According to SOGGA, MgHg₃SeTe₃ in R3m, rhombohedral has a formation energy from the elements of -0.27 eV per atom.

At the HSE06 level, WVZrSnS₈ in P1̄, triclinic shows a formation energy from the elements of -0.81 eV per atom.

At the LDA level, NaInRuH6 in P312 shows a formation energy from the elements of -0.21 eV per atom.

At the r²SCAN level, HfTaCSb in P-6m2 shows a formation energy from the elements of -0.63 eV per atom.

At the HSE06 level, Li₂PbGeS₃Se in Cm, monoclinic shows a formation energy from the elements of -0.88 eV per atom.

At the LDA level, B1 gallium(III) nitride shows a formation energy from the elements of -0.35 eV per atom. As measured, GaN (P63mc) has a formation enthalpy of -100 kJ/mol, or -0.54 eV/atom.

According to vdW-DF2, TaMoSe3Te in P3m1 has a formation energy from the elements of -0.52 eV per atom.

At the r²SCAN+rVV10 level, CaSiGeO₅ in C2/c, monoclinic shows a formation energy from the elements of -2.81 eV per atom.

At the AM05 level, Sn₄GeSe₆ in C2/m, monoclinic (remark: doubtful: it includes the strain energy of another functional's geometry) shows a formation energy from the elements of -0.35 eV per atom.

At the BEEF-vdW level, Y4AsTe3 in Cmmm shows a formation energy from the elements of -1.38 eV per atom.

According to GGA-PBEsol, La₂Ga₃C in Imm2, orthorhombic has a formation energy from the elements of -0.29 eV per atom.

According to PBEsol+D3(BJ), Cs2InAs in Amm2 has a formation energy from the elements of -0.34 eV per atom.

At the optB88-vdW level, NbVC in I-42d (remark: doubtful: it includes the strain energy of another functional's geometry) shows a formation energy from the elements of -0.46 eV per atom.

At the optB88-vdW level, NbVRuC in P3̄m1, trigonal (remark: doubtful: it includes the strain energy of another functional's geometry) shows a formation energy from the elements of -0.36 eV per atom.

According to r²SCAN+SOC, LaWF₆ in Fm3̄m, cubic has a formation energy from the elements of -3.05 eV per atom.

At the AM05 level, V₄Rh in C2/m, monoclinic (remark: doubtful: it includes the strain energy of another functional's geometry) shows a formation energy from the elements of -0.22 eV per atom.

According to optB88-vdW, MgNi₅ in Cmmm, orthorhombic (remark: doubtful: it includes the strain energy of another functional's geometry) has a formation energy from the elements of -0.08 eV per atom.

According to r²SCAN, SrMgLaIn in P4mm has a formation energy from the elements of -0.34 eV per atom.

According to GGA-PBEsol, PtNi₃O₆ in R3, rhombohedral has a formation energy from the elements of -0.73 eV per atom.

At the optB88-vdW level, ordered TiSi₀.₅Ge₁.₅ in P3m1, trigonal shows a formation energy from the elements of 0.31 eV per atom.

At the MACE-MPA-0 (machine-learned potential) level, Al₃Ga₂P₃Se₃ in Pmm2, orthorhombic shows a formation energy from the elements of -0.64 eV per atom.

According to LDA, Ca₆Al₂N in C2/m, monoclinic (remark: doubtful: it includes the strain energy of another functional's geometry) has a formation energy from the elements of -0.48 eV per atom.

According to r²SCAN, CsMgInBr2Cl4 in C2 has a formation energy from the elements of -1.80 eV per atom.

According to WC, In₂Al₃P₄As in R3m, rhombohedral (remark: doubtful: it includes the strain energy of another functional's geometry) has a formation energy from the elements of -0.39 eV per atom.

According to optB86b-vdW, BaMoRuAs2 in I-4m2 (remark: doubtful: it includes the strain energy of another functional's geometry) has a formation energy from the elements of -0.51 eV per atom.

According to LDA, LaAu₂B₂C in I4/mmm, tetragonal has a formation energy from the elements of -0.28 eV per atom.

At the LDA level, Ag2CdSiS4 in I-42m (remark: doubtful: it includes the strain energy of another functional's geometry) shows a formation energy from the elements of -0.48 eV per atom.

According to MS-B86bl, Mg₃AlB₈ in P6/mmm, hexagonal has a formation energy from the elements of -0.15 eV per atom.

At the LDA level, InGa₃S₂Te₄ in P1, triclinic (remark: doubtful: it includes the strain energy of another functional's geometry) shows a formation energy from the elements of -0.37 eV per atom.

According to GGA-PBEsol, IrSn2 in I4/mcm has a formation energy from the elements of -0.26 eV per atom.

At the optB88-vdW level, Sn₂Ge₃SeTe₄ in R3m, rhombohedral (remark: doubtful: it includes the strain energy of another functional's geometry) shows a formation energy from the elements of -0.23 eV per atom.

At the LDA level, SrCuPF in P4/nmm, tetragonal (remark: doubtful: it includes the strain energy of another functional's geometry) shows a formation energy from the elements of -1.91 eV per atom.